LaGaO2 (C2/m) by r²SCAN → net magnetic moment 0.00 μB per atom
Ba3Nb2Mo2O12 (R-3m, #166) by PBEsol → net magnetic moment 0.00 μB per atom
Ca2CoO4 (P2_1/c, #14) by HSE06 → net magnetic moment 0.00 μB per atom
CuNi2CrO6 (R-3m, #166) by r2SCAN+U → net magnetic moment 0.30 μB per atom
Cs2KScF6 (Fm-3m) by r²SCAN → net magnetic moment 0.00 μB per atom
BiNi2TiO6 (P2_12_12_1, #19) by r2SCAN+U+rVV10 → net magnetic moment 0.30 μB per atom
Ga2Ge3Bi5 (I4/mmm, #139) by r2SCAN+rVV10 → net magnetic moment 0.00 μB per atom
InTiWN2 (Cmcm) by r²SCAN → net magnetic moment 0.00 μB per atom
Sc2Ge (I4/mmm, #139) by r²SCAN → net magnetic moment 0.20 μB per atom
YSnVS5 (C2/m, #12) by r2SCAN+rVV10 → net magnetic moment 0.00 μB per atom
Ba3PbPo3Te (Pm-3m) by r2SCAN+rVV10 → net magnetic moment 0.00 μB per atom
Zr6SnSi2 (P-62c) by r²SCAN → net magnetic moment 0.00 μB per atom
CuMoO3 (C2/c, #15) by r²SCAN → net magnetic moment 0.00 μB per atom
NbMoO4 (Pca21) by r2SCAN+U → net magnetic moment 0.00 μB per atom
VO (P4_2/mmc, #131) by r2SCAN+U → net magnetic moment 0.00 μB per atom
HfV2O5 (Cmc2_1, #36) by r2SCAN+U → net magnetic moment 0.00 μB per atom
BaY3Si2 (P2_1/m, #11) by r²SCAN → net magnetic moment 0.49 μB per atom
CuPt2ScO6 (Cm) by r²SCAN → net magnetic moment 0.00 μB per atom
marcasite CoS2 by r²SCAN → net magnetic moment 0.33 μB per atom [expt.: CoS2 (cubic pyrite, Pa-3): saturation moment per atom 0.3167 μB (single crystal, 2 K, SQUID magnetometry)]
Co3Pd4B3 (P63mc) by r²SCAN → net magnetic moment 0.44 μB per atom
ScTiSi (P4/nmm, #129) by r²SCAN (remark: the magnetic order is undecided) → net magnetic moment 0.17 μB per atom
Cu3Zn2O5 (C2/m, #12) by r2SCAN+rVV10 → net magnetic moment 0.00 μB per atom
In4B (P2/m, #10) by r²SCAN → net magnetic moment 0.00 μB per atom
Li2Cu2O3 (P-1, #2) by r2SCAN+U (remark: the magnetic order is undecided) → net magnetic moment 0.00 μB per atom